With DFT (PBEsol), we obtain for PrMo2Si2C [P4/mmm, no. 123] (biaxial ε_∥ = -0.75%, (001) plane) a V/N of 15.7 Å³ per atom. As measured, unstrained PrMo2Si2C (P4/mmm) has a volume of 16.01 Å³/atom (295 K, diffraction). Calculations on IrNi3Ag6Al2 [P3m1, no. 156] with DFT (r2SCAN) yield a V/N of 14.8 Å³ per atom. With PET-OMat-S (machine-learned potential), we obtain for CrNiGe [P63/mmc, no. 194] (remark: not the ground state) a V/N of 12.8 Å³ per atom. With WC, we obtain for ordered TiFeIrAl0.5Ga0.5 [P-4m2, no. 115] a V/N of 13.1 Å³ per atom. With DFT (r2SCAN), we obtain for Ba2Cu3O5 [Cmmm, no. 65] a V/N of 15.0 Å³ per atom. With HSE06+D3(BJ), we obtain for C9H3BCl4F2N2 [P-1, no. 2] (pressure: 3 GPa) a V/N of 11.7 Å³ per atom. Measurements on C9H3BCl4F2N2 (P-1) at ambient pressure find a volume of 13.74 Å³/atom (90 K, diffraction). Calculations on ScRhCoSi2 [C2, no. 5] (-0.5% [100] uniaxial strain) with DFT (r2SCAN) yield a V/N of 14.4 Å³ per atom. With MACE-MPA-0 (machine-learned potential), we obtain for Cs2UO2I4 [C2/m, no. 12] a V/N of 43.2 Å³ per atom. With DFT (r2SCAN), we obtain for CuO [R3m] a V/N of 11.2 Å³ per atom. Experimentally, CuO (C2/c) has a volume of 9.85 Å³/atom (diffraction). Calculations on zavaritskite (BiOF) with hybrid DFT (HSE06) yield a V/N of 15.2 Å³ per atom. When it is measured, the volume is 14.66 Å³/atom (diffraction). Calculations on Sn2TeO5 [P-421c, no. 114] with SevenNet-0 (machine-learned potential) yield a V/N of 17.9 Å³ per atom. Calculations on ordered PbNb0.5Ta0.5O3 [P4/mmm, no. 123] (pressure: 4 GPa) with r²SCAN-L yield a V/N of 13.2 Å³ per atom. With hybrid DFT (HSE06), we obtain for LaTaO4 [Pbca, no. 61] (biaxial ε_∥ = +2.4%, (001) plane) a V/N of 14.2 Å³ per atom. In the lab, unstrained LaTaO4 (Pbca) shows a volume of 13.66 Å³/atom (diffraction). With GAM, we obtain for Hg3ZnTe4 [R3m] a V/N of 37.5 Å³ per atom. With DFT (r2SCAN), we obtain for GdC2 [C2/c, no. 15] a V/N of 14.6 Å³ per atom. With DFT (PBEsol), we obtain for BaZn2Si [R3m, no. 160] a V/N of 22.9 Å³ per atom.